Calculated properties

MgCd₂SeSTe (Cm), ε_biax = +1% in the (001) plane by r2SCAN (remark: without LO-TO splitting) -> maximum zone-center phonon frequency (no LO-TO splitting) 326 cm⁻¹
LaCuS2 (P3m1), +1.5% shear strain between [0001] and [1-100] by PBEsol (remark: without LO-TO splitting) -> maximum zone-center phonon frequency (no LO-TO splitting) 326 cm⁻¹
Cd₄HgSe₅ (R3m), under 8 GPa pressure by r2SCAN (remark: without LO-TO splitting) -> maximum zone-center phonon frequency (no LO-TO splitting) 228 cm⁻¹
YCa₂SbO₆ (R3) by PBEsol (remark: without LO-TO splitting) -> maximum zone-center phonon frequency (no LO-TO splitting) 702 cm⁻¹
InAlSTe (Pm), ε_biax = +1% in the (001) plane by PBEsol (remark: without LO-TO splitting) -> maximum zone-center phonon frequency (no LO-TO splitting) 417 cm⁻¹
ilmenite-type ZnTiO₃ (R3̄) by SevenNet-0 (machine-learned potential) (remark: without LO-TO splitting) -> maximum zone-center phonon frequency (no LO-TO splitting) 672 cm⁻¹
W₂NbIr (Ama2) by PET-OMAD-S (machine-learned potential) (remark: without LO-TO splitting) -> maximum zone-center phonon frequency (no LO-TO splitting) 287 cm⁻¹
TiCo₄Ga (F4̄3m), constrained to the LuCo₄Ga lattice by SevenNet-0 (machine-learned potential) (remark: without LO-TO splitting) -> maximum zone-center phonon frequency (no LO-TO splitting) 322 cm⁻¹
ZrMo2O8 (C2/c), -2.4% uniaxial strain along [010], other dimensions held by PBEsol (remark: without LO-TO splitting) -> maximum zone-center phonon frequency (no LO-TO splitting) 1002 cm⁻¹
Sn₄SSe₂Te (Cmmm), constrained to the Pb₄SSe₂Te lattice by SevenNet-0 (machine-learned potential) (remark: without LO-TO splitting) -> maximum zone-center phonon frequency (no LO-TO splitting) 143 cm⁻¹
Hf₃Se₂ (I4/mmm) by r2SCAN+D3(BJ) (remark: without LO-TO splitting) -> maximum zone-center phonon frequency (no LO-TO splitting) 199 cm⁻¹
NbCr₂C₂ (R3̄m) by PBEsol (remark: without LO-TO splitting) -> maximum zone-center phonon frequency (no LO-TO splitting) 628 cm⁻¹
CaMgSbH (P4/nmm) by HSE06 (remark: without LO-TO splitting) -> maximum zone-center phonon frequency (no LO-TO splitting) 801 cm⁻¹
Zn₃IrSn₈ (Pm3̄m) by HSE06 (remark: without LO-TO splitting) -> maximum zone-center phonon frequency (no LO-TO splitting) 154 cm⁻¹
ScPtPd₂ (P4/mmm), under 10 GPa pressure by HSE06 (remark: without LO-TO splitting) -> maximum zone-center phonon frequency (no LO-TO splitting) 236 cm⁻¹
rock-salt SrO, +2.25% strain applied along the [001] axis by r2SCAN (remark: without LO-TO splitting) -> maximum zone-center phonon frequency (no LO-TO splitting) 230 cm⁻¹; vs experiment: unstrained SrO (Fm-3m): highest zone-centre phonon = 224 cm⁻¹
AuAsTe₄ (C2/m), under 1.5 GPa pressure by r2SCAN (remark: without LO-TO splitting) -> maximum zone-center phonon frequency (no LO-TO splitting) 157 cm⁻¹
MnP-type PtGe, ε_biax = -1.5% in the (100) plane by SevenNet-0 (machine-learned potential) (remark: without LO-TO splitting) -> maximum zone-center phonon frequency (no LO-TO splitting) 198 cm⁻¹
CsMgSbBr₆ (P312), under 6 GPa pressure by PET-OMat-S (machine-learned potential) (remark: without LO-TO splitting) -> maximum zone-center phonon frequency (no LO-TO splitting) 287 cm⁻¹
Ti₄PdAu (Cmmm) by EAM (force field) (remark: doubtful: it relaxed to a cell whose proportions differ from the given one's by over 8%; without LO-TO splitting) -> maximum zone-center phonon frequency (no LO-TO splitting) 267 cm⁻¹
Al4BAs3Sb2 (R3m), at 0.5 GPa by PBEsol (remark: without LO-TO splitting) -> maximum zone-center phonon frequency (no LO-TO splitting) 604 cm⁻¹
CaMgAsBr (P4/nmm) by MACE-MPA-0 (machine-learned potential) (remark: without LO-TO splitting) -> maximum zone-center phonon frequency (no LO-TO splitting) 243 cm⁻¹
CsRhTe₂ (R3̄m) by PET-OMat-S (machine-learned potential) (remark: without LO-TO splitting) -> maximum zone-center phonon frequency (no LO-TO splitting) 190 cm⁻¹
Al₄NP₃ (P3m1) by MACE-MPA-0 (machine-learned potential) (remark: without LO-TO splitting) -> maximum zone-center phonon frequency (no LO-TO splitting) 671 cm⁻¹